First-principles data

When orthorhombic Li2Co(PO4)F [Pnma] is calculated with r²SCAN+U+rVV10, the cell volume per atom is 9.9 Å³/atom. Experimentally, Li2Co(PO4)F (Pnma) has a volume of 10.08 Å³/atom (293 K, diffraction).